formula & space group & system & functional & remark & result & experiment \\
\hline
tetragonal ordered AgCd$_{0.5}$Zn$_{0.5}$ & P4/mmm, #123 & (101) surface plane & r²SCAN & - & surface energy 0.96 J m-2 & - \\
Ho2VO4(PO4) & I-4m2 & - & DD-r2SCANH & 4f levels left out & bandgap difference (lowest direct − fundamental, DD-r2SCANH) 0.00 eV & - \\
Mg2ZnO3 & Immm & (130) surface & the study of adsorption in HSE06 (starting from r2SCAN's structures) & - & adsorption energy E$_{ads}$ of H at the HSE06 level 1.372 eV & - \\
tetragonal lanthanum vanadate & - & - & HSE & - & calculated smallest valence-to-conduction band separation at the same k-point 4.60 eV; calculated SOC-corrected band gap 4.58 eV & LaVO4 (P21/c): optical gap 3.4 eV (roughly, from a Tauc plot that assumes an indirect gap, at room temperature, by diffuse reflectance, on a polycrystal) \\
alpha-BaZn2As2 & Pnma & - & r2SCAN+rVV10 & - & G-modulus 36 GPa; Young's modulus E 91 GPa & - \\
orthorhombic Ca$_{3}$Pt$_{2}$Cu & Pnma, #62 & - & r²SCAN & - & net magnetic moment μ 0.00 μB per atom & - \\
Ruddlesden-Popper dicalcium manganate & I4$_{1}$/acd, #142 & - & r²SCAN & - & net magnetic moment μ 0.00 μB per atom & - \\
YBCO-247 (Ba4Y2Cu7O15) & - & - & r²SCAN & - & cell volume per atom 13.3 Å^3/atom & - \\
tetragonal U$_{2}$Pt$_{2}$Cd & P4/mbm, #127 & - & r²SCAN & - & ΔE$_{f}$ -0.71 eV/atom & - \\
orthorhombic HfNb$_{2}$B$_{4}$ & Immm, #71 & - & r²SCAN & - & ΔE$_{f}$ -0.94 eV/atom & - \\
monoclinic V$_{15}$FeC$_{8}$ & Cm, #8 & - & r²SCAN & - & maximum local magnetic moment 2.32 μ_B; magnetization 0.11 T; unsigned degree of spin polarisation at E$_{F}$ 3 %; energetic preference for ferromagnetism over the lowest-lying alternative ordering 5 meV per magnetic atom & - \\
kagome FeSn & P6/mmm & (0001) surface & RPBE & - & ΔE_H (RPBE) -0.66 eV; ΔE_N (RPBE) -0.26 eV; RPBE adsorption energy difference E$_{ads}$(H) − E$_{ads}$(N) -0.403 eV & - \\